PBEsol predicts that cubic Na3SbSe4 in I-43m has a calculated smallest direct gap of 0.655 eV. rev-vdW-DF2 predicts that NbTa2ReS8 in P3m1 has an E_form of -1.01 eV/atom. MACE-MPA-0 (machine-learned potential) predicts that Co2Pd in P-3m1, #164 (-2% biaxial strain in the (0001) plane) has a min. optical phonon freq. at Γ (imag. as negative) of 101.5 1/cm. rev-vdW-DF2 gives GaInBN3 in P3m1, #156 a DOS near EF (about ±0.4 eV) of 0.385 states/eV per atom. LDA gives Sc2Te3 in R-3m, #166 (remark: doubtful: the gap is so narrow that the bands may be crossed or inverted) a calculated electronic band gap of 0.11 eV. PBE gives InGaO3 in I4/mcm, #140 (at 6 GPa) a ΔV/V0 of -3.926 %. In experiments on YTaO4 (P2/c), the formation enthalpy is -2067 kJ/mol (M' monoclinic, powder, 298 K, oxide melt solution calorimetry with literature oxide enthalpies). r²SCAN predicts that M'-YTaO4 in P2/c (started as P2/c) (remark: doubtful: it includes the strain energy of another functional's geometry) has an E_form of -3.57 eV/atom. MACE-MPA-0 (machine-learned potential) gives an atomically thin sheet of ZrSnS4 (-1% uniaxial strain in its plane, at right angles to a shortest lattice vector) a min. optical phonon freq. at Γ (imag. as negative) of 51.94 1/cm. PBE+D3(BJ) predicts that Re2SSe3 in P-3m1, #164 has a DOS near EF (about ±0.4 eV) of 0.687 states/eV per atom, a Hill-averaged shear modulus GH of 33.68 GPa, an E_VRH of 80.71 GPa, a C11 of 118.7 GPa, a C12 of -12.21 GPa and a C13 of 30.81 GPa. PBE+D3(BJ) gives WZrS3Se in P3m1 (-1.2% biaxial strain in the (0001) plane) an energy relative to the unstrained structure of 4.131 meV atom⁻¹ and an avg. in-plane stress (+ = tension) of -2.767 GPa. In the lab, Co (cubic close-packed (fcc), nanocrystalline, Fm-3m) shows an ordered moment of 1.8 μB (film, 21.6 nm, for Co, 300 K, SQUID magnetometry). WC gives Co in Fm-3m a density of states at the Fermi level of 1.235 states/eV per atom, a Fermi-surface average of vF of 3.670 10⁵ m/s, a spin polarization P close to the Fermi level of -74.65 % and a largest atomic spin magnetic moment of 1.686 μB. PBE predicts that Pb2ZrTiO6 in P4/mmm, #123 has an E_form of -2.37 eV/atom.